Calculated properties

DFT (LDA) gives ordered Ge0.125Si0.875 (Cm, No. 8) (input geometry with Cm symmetry) (remark: doubtful: it includes the strain energy of another functional's geometry) a formation enthalpy of 0.0 eV/atom. DFT-PBE gives chalcopyrite AgGaSe2 (I-42d) a volume per atom of 26 Å3/atom. Experimentally, it has a volume of 24.26 Å³/atom (diffraction). SevenNet-0 (machine-learned potential) predicts that TaNbP2 (Pmm2) (+1.8% shear strain between [001] and [010]) has an energy relative to the unstrained structure of 1.595 meV per atom and a shearing stress (τ) of 1.767 GPa. DFT-PBE gives ordered Zr0.25Ti0.75O2 (P-4m2, No. 115) (uniaxial [001] strain of +1.5%) a strain averaged over the two transverse directions of -0.463 %.